DFT results

| crystal | space group | theory | mean atomic volume [Å³/atom] | experimental value |
|---|---|---|---|---|
| A15 V3Pt | Pm-3n | r²SCAN | 13.7 | volume = 13.89 Å³/atom (diffraction) |
| SiSn | P-6m2, no. 187 | GFN1-xTB (tight binding) | 27.2 | - |
| rock-salt LaSe | Fm-3m, no. 225 | PET-OMAD-S (machine-learned potential) | 27.3 | volume = 27.65 Å³/atom (diffraction) |
| ScGaN2 | R-3m | GGA-PBE | 10.7 | - |
| L10 TiGa | - | r²SCAN | 15.4 | - |
| RhO2 | P42/mnm | GGA-PBEsol | 10.2 | - |
| GaScIn2N4 | I-4m2 | r²SCAN | 11.7 | - |
| AgRh | P4/mmm, no. 123 | GGA-PBE | 16.0 | - |